formula  symmetry  system  experiment  functional  remark  result
Pb₂Zn₅S₆Se  R3m  -  -  PBE  -  density 4.971 g/cm³; mean distance to the nearest neighbour 2.446 Å; lattice constant a 3.932 Å; lattice constant c 75.80 Å; mean distance from the Pb site to its 4 nearest neighbours 2.885 Å
B₃P₂As  I4̄m2  +0.5% uniaxial strain along [100]  -  PBEsol  -  mean electron mass 0.32 m_e
AuIn3  C2/m  -  -  PET-OMat-S (machine-learned potential)  doubtful  lowest optical phonon at the zone centre (negative if imaginary) 36.45 cm⁻¹
MgZn2-type ZrOs₂  -  at 1.5 GPa  ZrOs2 (P63/mmc) at ambient pressure: band gap 0 eV (a metal, no gap)  r2SCAN  -  theoretical band gap 0.00 eV
Sr2PbTi3O9  P4/mmm  +1% biaxial strain in the (001) plane  -  PBE  doubtful: the result may have an error that comes from the set-up or the analysis  mean electron mass 0.64 m_e
Fe₂CoNi₂  I4mm  -1.2% uniaxial strain along [001]  -  PBEsol  -  volume 10.6 Å³/atom
C15 ZrMn2  Fd-3m  spins alternating (001) planes  -  LDA  -  density of states within about 0.2 eV of the Fermi level 1.525 states/eV per atom; largest spin moment on one atom 0.849 μB
CoPd₂Ni  P4/mmm  -  -  PBE  -  lattice constant a 3.822 Å; lattice constant c 3.635 Å; density 10.33 g/cm³; mean distance to the nearest neighbour 2.637 Å